Crystal, Symmetry, Case, Theory, Remark, Result, experiment
Zr3Ru3Ge2B, P-62m, -, r²SCAN, -, ρλ product 18.7 10⁻¹⁶ Ω m²; ρ × λ (best axis) 7.0 10⁻¹⁶ Ω m²; highest ρλ among the transport axes 120.3 10⁻¹⁶ Ω m²; spin polarization of the current (negative for minority spin) 0.00 %, -
hexagonal Tl3NbO4, P6_3, -, r²SCAN, -, mean atomic volume 24.5 Å³ per atom, -
Pr2HoSi2, P4/mbm, (001) surface, r²SCAN, -, specific surface energy 1.28 J m-2, -
tetragonal AgAlGeSe4, I-4, -, r²SCAN+rVV10, -, lowest formation energy of an A_B + B_A antisite defect pair 0.30 eV, -
tetragonal MgGa2O4, P4_122, (1 1 0) face, r²SCAN, -, ionisation energy 6.61 eV, -
MgZn3S4, P-43m, -, DD-r²SCANH with spin-orbit coupling, -, calculated band-gap energy 4.24 eV, "Zn0.75Mg0.25S (alloy, P63mc): band gap 3.95 eV (film, 300 K, optical transmission)"
orthorhombic YAl2N3, Cmc2_1, point defect P(i), "the study of a defect (r²SCAN, against HSE06's band edges)", -, "E_form (mid-gap Fermi level, growth conditions favoring the defect) 4.47 eV; energy to form the interstitial from its elemental reservoir at a mid-gap Fermi level 3.58 eV", -
tetragonal Ba3Y2O6, I4/mmm, -, r²SCAN, -, self-trapped hole level depth 1.39 eV; STH binding energy 0.45 eV, -
monoclinic Sr12BiCu12Sc11Se36, C2/m, -, HSE, -, calculated E_g (with SOC) 1.57 eV, -
monoclinic CaTeO4, P2/c, -, r²SCAN, -, volumetric mass density 4.89 g cm⁻³; decomposition energy ΔE_d (compound minus competing phases) 32 meV/atom; cohesion energy 4.55 eV per atom, -
orthorhombic Zr3N2, Immm, -, r²SCAN+rVV10, -, formation enthalpy -1.66 eV per atom, -
monoclinic Ag40GeSi7O32, Cm, -, r²SCANh, -, magnetic moment per atom 0.00 Bohr magnetons per atom, -
orthorhombic Sc5Hf5Si6, Amm2, -, r²SCAN+rVV10, -, formation enthalpy -0.78 eV per atom, -
orthorhombic La4Ni3Rh, Pmm2, -, r²SCAN, -, magnetic moment per atom 0.00 Bohr magnetons per atom, -
monoclinic AuTaO3, C2/m, (1 1 0) face, "HSE06, as a correction to r²SCAN+rVV10", about 0.3 eV less on a face of like energy, HSE06 ionization potential 6.72 eV; HSE06 electron affinity of the most stable surface 4.14 eV, -
BaInPb, P63/mmc, -, r²SCAN+rVV10, -, shear modulus G 22 GPa; Young's modulus (Y) 54 GPa, -
tetragonal BaRhIn6, P4/mmm, -, r²SCAN, -, volumetric mass density 7.37 g cm⁻³; decomposition energy ΔE_d (compound minus competing phases) 33 meV/atom; cohesion energy 3.19 eV per atom; DOS(E_F) 0.37 per eV per atom, -
Ca3PbSe4, Pmmm, (010) surface, band alignment in G0W0 (on r²SCAN's bands), from the mean of two faces 0.6 eV apart, quasiparticle ionisation energy (IE) from G_0W_0 5.38 eV; electron affinity χ of the lowest-energy surface from G_0W_0 2.49 eV, -
monoclinic CuCdAlS3, Cm, -, DD-r²SCANH with spin-orbit coupling, -, offset of the lowest direct gap above the band gap computed with DD-r²SCANH 0.00 eV, -
rhombohedral CdAlSbS, R3m, (01-18) face, r²SCAN, -, specific surface energy 0.57 J m-2, -
hexagonal AlSe, P6_3/mmc, -, optB86b-vdW, -, energy barrier for interlayer sliding 1.08 meV/Å²; sliding barrier ΔE_slide (larger value if there are two inequivalent gaps) 1.08 meV/Å², -
orthorhombic Sc2AgTe, Cmcm, -, r²SCAN, -, formation enthalpy -0.73 eV per atom, -
orthorhombic Ca2Pt4Zn3, Cmce, (1 1 1) face, r²SCAN, -, specific surface energy 1.29 J m-2, -
Ba2YCu4O8, Cmmm, -, r²SCAN, -, shear modulus G 51 GPa; Young's modulus (Y) 133 GPa, -
hexagonal BaAgZn, P-6m2, (11-22) face, r²SCAN, -, specific surface energy 0.56 J m-2, -
rhombohedral PrMg2Ni7Al2, R-3m, -, r²SCAN, -, mean atomic volume 14.1 Å³ per atom, -
cubic Zr3N4, -, point defect Be(i), r²SCAN, -, partial atomic volume of a single added Be atom 16.3 Å3; M_tot(host cell + one Be atom) − M_tot(host cell) 0.00 μ_B, -
orthorhombic TiWB, Cmcm, (1 5 0) face, r²SCAN, -, specific surface energy 3.21 J m-2, -
orthorhombic Ba2ZnS3, Pnma, -, r²SCAN, -, volumetric mass density 4.49 g cm⁻³; decomposition energy ΔE_d (compound minus competing phases) -16 meV/atom; cohesion energy 4.36 eV per atom, "density 4.52 g/cm³ (orthorhombic, calculated from lattice parameters)"
Ga2TeS2, I41md, -, "r²SCAN+rVV10, without spin-orbit coupling, over all directions", -, electron effective mass m* 0.43 mₑ, -
wurtzite AlN, P6_3mc, neutral point defect V(N), r²SCAN with the RPA's correction, -, N vacancy formation energy with RPA correction 6.69 eV, -
monoclinic Bi3InTa12O36, Cm, -, r²SCANh, -, calculated E_g (with SOC) 3.98 eV; volumetric mass density 8.82 g cm⁻³; decomposition energy ΔE_d (compound minus competing phases) 32 meV/atom, -